DFT results

[DFT-r2SCAN] MoTc (No. 221): computed energy band gap = 0.00 eV; vs experiment: Mo0.5Tc0.5 (alloy): band gap 0 eV (a metal, no gap)
[DFT-r2SCAN] In2PS (No. 141): modulus of rigidity = 42 GPa, modulus of elasticity = 107 GPa
[r²SCAN, at 300 K with vibrations] monoclinic O6WY2: phonon-corrected volume V at room temperature from the r2SCAN meta-GGA = 12.56 Å³/atom; vs experiment: O6WY2 (P212121): volume 12.98 Å³/atom (diffraction)
[ensemble Monte Carlo (on r²SCAN's valleys corrected by HSE06)] AgHg2GaS4 (I-42m), bands: hse06, direction: fastest, kelvin: 300, field: 100, length: 50: peak electron drift velocity = 1.88 10⁷ cm/s, electric field to reach 90% of the maximum electron drift velocity = 29 kV/cm, electric field at peak electron drift velocity = 38 kV/cm, percentage fall in electron velocity from its maximum on doubling the field = 29 %, v_drift (electrons, F = 100 kV/cm) = 1.14 10⁷ cm/s, mean electron energy ⟨E⟩ (F = 100 kV/cm) = 1.135 eV
[DFT-HSE06] SnTe3Zr (No. 12): computed energy band gap = 0.83 eV
[DFT-r2SCAN] RhCuSi (Pnma): enthalpy of formation = -0.48 eV per atom
[r²SCAN+rVV10, from the optical spectrum] Ba3Ge2La2Se4 (No. 166): plasma frequency of the Drude term = 2.02 eV
[r²SCAN, with independent particles] AgBi2Cu3O7 (No. 10), gap: HSE06: thickness giving an optical density (OD) of 3 at a wavelength of 193 nm = 70 nm, film refractive index at 193 nm = 2.08, 193 nm k value of the film = 1.50